Simulation summary

When Bi2Mg4Te3I2 (space group P-3m1) is calculated with optB86b-vdW, the mean atomic volume is 31.0 Å3/atom.
When CaSbO2I (space group I4mm) is calculated with r2SCAN+rVV10, the mean atomic volume is 20.1 Å3/atom.
When P-phase copper(I) tetrathiomolybdate is calculated with r2SCAN+rVV10, the mean atomic volume is 21.2 Å3/atom.
When Bi2SrKO6 (space group I-42m) is calculated with PBEsol, the mean atomic volume is 14.9 Å3/atom.
We ran r2SCAN on Be4LaCaSi4 (space group P4/mmm) and found that its mean atomic volume is 15.6 Å3/atom.
When titania (TiO2) (space group Pmmn) is calculated with r2SCAN+rVV10, the mean atomic volume is 11.0 Å3/atom. When TiO2 (P42/mnm) is measured, the volume is 10.41 Å³/atom (diffraction).
We ran r2SCAN on zinc blende lithium fluoride and found that its mean atomic volume is 9.9 Å3/atom. Experiment gives LiF (Fm-3m) a volume of 8.17 Å³/atom (diffraction).
We ran r2SCAN+rVV10 on K3PdF5 (space group P4/mbm) and found that its mean atomic volume is 16.6 Å3/atom.
When Ac2PtHg2Tl2In4 (space group P4/mmm) is calculated with r2SCAN, the mean atomic volume is 27.2 Å3/atom.
When RhRuTc6 (space group Pmm2) is calculated with r2SCAN, the mean atomic volume is 14.0 Å3/atom.
We ran r2SCAN+rVV10 on Cd2SrSbAs (space group P2_1/m) and found that its mean atomic volume is 27.8 Å3/atom.
When tripotassium hexafluoroaluminate (K3AlF6) (space group R-3) is calculated with r2SCAN, the mean atomic volume is 15.4 Å3/atom.
We ran rev-vdW-DF2 on CsCuO (space group Cmcm) and found that its mean atomic volume is 25.9 Å3/atom. In the lab, it shows a volume of 25.60 Å³/atom (diffraction).
When GaRuCoY2 (space group Imm2) is calculated with PBEsol, the mean atomic volume is 18.5 Å3/atom.
When NdReOsB2 (space group F222) is calculated with r2SCAN, the mean atomic volume is 15.3 Å3/atom.
When Pb3GeTe4 (space group R3m) is calculated with r2SCAN+rVV10, the mean atomic volume is 33.4 Å3/atom.
We ran r2SCAN+rVV10 on TaAu3Te4 (space group P2/m) and found that its mean atomic volume is 27.5 Å3/atom.
We ran r2SCAN+rVV10 on dolomite-type barium titanium borate and found that its mean atomic volume is 11.8 Å3/atom. As measured, BaTi(BO3)2 (R-3) has a volume of 11.92 Å³/atom (diffraction).
We ran r2SCAN+rVV10 on Li2PbSnTe3 (space group Pnma) and found that its mean atomic volume is 29.9 Å3/atom.
We ran r2SCAN on OsMgSi (space group P4/nmm) and found that its mean atomic volume is 16.8 Å3/atom.
We ran r2SCAN+rVV10 on Nd5Li16S4Cl23 (space group F-43m) and found that its mean atomic volume is 22.2 Å3/atom.
When Li3SrCuN2 (space group Imma) is calculated with r2SCAN, the mean atomic volume is 13.7 Å3/atom.
We ran r2SCAN on PaPtIn (space group F-43m) and found that its mean atomic volume is 24.4 Å3/atom.
When GeSi2O6 (space group C2) is calculated with r2SCAN, the mean atomic volume is 13.0 Å3/atom.